Calculated properties

TASK gives MgGa2Se3Te (P1) (+0.75% strain applied along the [010] axis) a theoretical band-gap energy of 3.1 eV.
hybrid DFT (HSE06) predicts that TiMoGe4 (F222) has a theoretical band-gap energy of 0.0 eV.
TPSS gives 1T-platinum ditelluride a theoretical band-gap energy of 0.0 eV. Experiment gives PtTe2 (1T monolayer, P-3m1) a band gap of 0.51 eV (monolayer, film, scanning tunneling spectroscopy).
HISS predicts that RuRhGa2 (Fm-3m) has a theoretical band-gap energy of 0.0 eV.
BEEF-vdW predicts that HfZr3Pd2 (P4mm) has a theoretical band-gap energy of 0.0 eV.
revM06 predicts that ZnMg3S3Se (R3m) has a theoretical band-gap energy of 4.9 eV.
DFT (r2SCAN) predicts that Ni5GeSi (P4/mmm) has a theoretical band-gap energy of 0.0 eV.
TM gives RuAl5 (I4/mcm) a theoretical band-gap energy of 0.0 eV.
B3PW91 predicts that AgVO3 (Cm) has a theoretical band-gap energy of 3.5 eV.
HISS gives Cd4S3Se (Cm) a theoretical band-gap energy of 2.3 eV.
DFT (PBEsol) predicts that Fr2NaScBr2Cl4 (I4/mmm) has a theoretical band-gap energy of 3.6 eV.
GW (G₀W₀@PBEsol) gives Zn3Se2Te (Pmm2) a theoretical band-gap energy of 1.9 eV.